Sc2InGaN4 (Pmmm), point defect O(N) (next to 2 In and 4 Sc), 1 in 16
functional: HSE06
computed largest gap near EF: 1.157 eV
computed HOMO-LUMO gap: 0.000 eV

AuGaSe2 (Cc)
functional: r2SCAN
computed largest gap near EF: 1.347 eV
computed HOMO-LUMO gap: 1.347 eV

CdZn5O6 (C222)
functional: DD-RSH-CAM
computed largest gap near EF: 3.203 eV
computed HOMO-LUMO gap: 3.203 eV

ZnSnO3 (R32)
functional: HSE06
computed largest gap near EF: 3.106 eV
computed HOMO-LUMO gap: 3.106 eV
expt.: ZnSnO3 (phase not stated): band gap = 3.5 eV (1e+20 carriers per cm³)

Ge5Si7 (P-4m2), point defect Sn(Si) (site 1 of 4), 1 in 28
functional: HSE06
computed largest gap near EF: 0.925 eV
computed HOMO-LUMO gap: 0.925 eV

β-InSe, point defect Ti(Se), 1 in 16
functional: r2SCAN+rVV10
computed largest gap near EF: 0.296 eV
computed HOMO-LUMO gap: 0.296 eV
expt.: InSe (P63/mmc): band gap = 1.34 eV (as the energy of the lowest free exciton, at 17 K, by optical absorption, on a single crystal)

Mg3Cd3Zn2O8 (C2/m)
functional: evGW0@r2SCAN
computed largest gap near EF: 2.950 eV
computed HOMO-LUMO gap: 2.950 eV

Li2HgBr4 (I-42m), neutral Li-on-Hg antisite, 35-atom cell
functional: PBEsol
computed largest gap near EF: 2.509 eV
computed HOMO-LUMO gap: 0.000 eV